Computed values

| compound | space group | system | theory | remark | result | measured |
|---|---|---|---|---|---|---|
| Ru<sub>2</sub>Cu<sub>5</sub>Al<sub>5</sub> | R3, No. 146 | +1% isotropic strain within the (0001) plane | PET-OMat-S (machine-learned potential) | - | strain energy per atom 1.985 meV atom⁻¹; average in-plane stress (tensile positive) 2.211 GPa | - |
| In<sub>2</sub>PAs | P-4m2, No. 115 | - | DFT-PBE | - | volume 27.9 Å^3/atom | - |
| GdMnGe<sub>2</sub> | Immm, No. 71 | - | PBE+U | - | volume 18.7 Å^3/atom | - |
| C15 MgZn<sub>2</sub> | - | - | DFT-PBEsol | - | volume 15.9 Å^3/atom | MgZn2 (P63/mmc): volume = 16.23 Å³/atom (diffraction) |
| ZrTe<sub>2</sub> | P-3m1, No. 164 | at 6 gigapascals | DFT (LDA) | - | in-plane ρ<sub>0</sub> × λ (⊥ c) 15.91 10⁻¹⁶ Ω m²; ρ<sub>0λ</sub> along c 48.38 10⁻¹⁶ Ω m² | - |
| NaLiS<sub>2</sub> | P6<sub>3</sub>/mmc, No. 194 | - | DFT-PBEsol | without LO-TO splitting | top zone-centre optical mode 481 cm⁻¹ | - |
| HfTa<sub>3</sub>Si<sub>4</sub> | Pmmm, No. 47 | at 5 gigapascals | DFT-PBEsol | - | unit-cell parameter a 3.572 Å; b-axis lattice constant 4.589 Å; unit-cell edge length c 7.485 Å; volumetric mass density 11.28 g cm⁻³; mean nearest-neighbour (NN) spacing 2.579 Å; shortest Hf nearest-neighbour distance 2.609 Å | - |
| ε-W<sub>2</sub>C | - | - | DFT-r2SCAN | - | unit-cell parameter a 5.235 Å; unit-cell edge length c 4.748 Å; volumetric mass density 16.78 g cm⁻³; mean nearest-neighbour (NN) spacing 2.103 Å; shortest interatomic distance involving W 2.099 Å | a = 5.184, c = 4.721 Å (ε-Fe2N type, powder, quenched from 2370-2670 K, neutron diffraction); W2C (hexagonal): density = 17.34 g/cm³ (theoretical) |
| ZrTiN<sub>2</sub> | Pmmn, No. 59 | - | RPBE | doubtful: it includes the strain energy of another functional's geometry | E<sub>f</sub> -1.52 eV atom⁻¹ | - |
| Cd2Hg3S3Se2 | R3m | - | Stillinger-Weber (force field) | without LO-TO splitting | top zone-centre optical mode 368 cm⁻¹ | - |
| BaHfGe | P4/nmm | - | DFT (LDA) | doubtful: it includes the strain energy of another functional's geometry | E<sub>f</sub> -0.40 eV atom⁻¹ | - |
| CuCo2Ge2 | Pmma | +1.6% biaxial strain in the (100) plane, other dimensions held | DFT-PBE | - | mean nearest-neighbour (NN) spacing 2.442 Å; shortest Ge nearest-neighbour distance 2.412 Å; longest Ge–neighbour distance in the first coordination sphere 2.687 Å | - |